mBEEF run on ScGeO in P4/nmm, (1 0 0) slab, 5.5 Å slab finished: WF = 3.29 eV
SG4 run on Y2PtNi3Si4 in P-4m2, neutral Y monovacancy (V_Y), supercell size: 30 atoms finished: near-Fermi-level density of states (DOS, window half-width ≈ 0.4 eV) = 0.496 states/eV per atom
LDA run on MgSc4Cu5 in P4/mmm finished: near-Fermi-level density of states (DOS, window half-width ≈ 0.4 eV) = 0.770 states/eV per atom
HSE06 run on Ag4Al3, slab model of the (100) surface, roughly 11 Å in thickness, corresponding to a {211} face of the cubic parent finished: WF = 4.44 eV
HSE06 run on LiTbSe2 in R-3m, (11-20) slab, 4.0 Å slab finished: IP = 6.01 eV
r2SCAN run on orthorhombic tungsten semicarbide, P substituting for C (P_C), P doping level: 25% finished: cell length a = 4.759 Å, length of lattice vector b = 6.231 Å, c-axis length = 5.438 Å, ⟨d⟩ from the doped site to its 6 NNs = 2.337 Å, relative change in volume per atom = 7.995 %
r2SCAN run on CaGa4O7 in C2/c, Ge substituting for Ga (site 1 of 2), 1 in 8 finished: theoretical largest Eg near the Fermi energy = 3.123 eV, theoretical HOMO-LUMO gap = 0.000 eV
HSE06 run on HfTeSe4, sheet finished: electron affinity χ = 4.52 eV
PBEsol run on Y5Ir2 in C2/c, (001) surface, 10.6 Å film finished: near-Fermi-level density of states (DOS, window half-width ≈ 0.2 eV) = 1.054 states/eV per atom
PBEsol run on Sc4SnBiN2 in P-6m2 (remark: without LO-TO splitting) finished: top zone-centre optical mode = 480 cm^-1
HISS run on MgPSe3, Bi substituting for Se (Bi_Se) in a sheet, 1 out of 24 (remark: doubtful) finished: electron affinity χ = 4.60 eV
HSE06 run on HfV3Al2C2 in P3m1, Ti substituting for vanadium (Ti_V) (site 3 of 3), 1 out of 12 finished: near-Fermi-level density of states (DOS, window half-width ≈ 0.4 eV) = 0.373 states/eV per atom
HSEsol run on La3CuGeS7 in P63, P substituting for S (P_S) (site 2 of 3), 1 out of 14 finished: theoretical largest Eg near the Fermi energy = 1.216 eV, theoretical HOMO-LUMO gap = 0.624 eV, total spin moment per cell = 1 Bohr magnetons, highest spin magnetic moment among all atomic sites = 0.262 Bohr magnetons [lab value: undoped La3CuGeS7 (P63): band gap 2.57 eV]
LDA run on Cu2MoBr6 in R-3 (remark: doubtful: it includes the strain energy of another functional's geometry) finished: ΔHf = -0.63 eV/atom
HLE17 run on Zr2N2S in P-3m1, (11-20) surface, 7.2 Å film finished: theoretical bandgap = 1.36 eV [lab value: Zr2N2S (P63/mmc): optical gap 2.9 eV (film, nanostructure, 99 nm, ellipsometry)]
HSE06 run on NbVB in I4/mmm, (1 0 0) slab, 4.9 Å slab finished: theoretical bandgap = 0.00 eV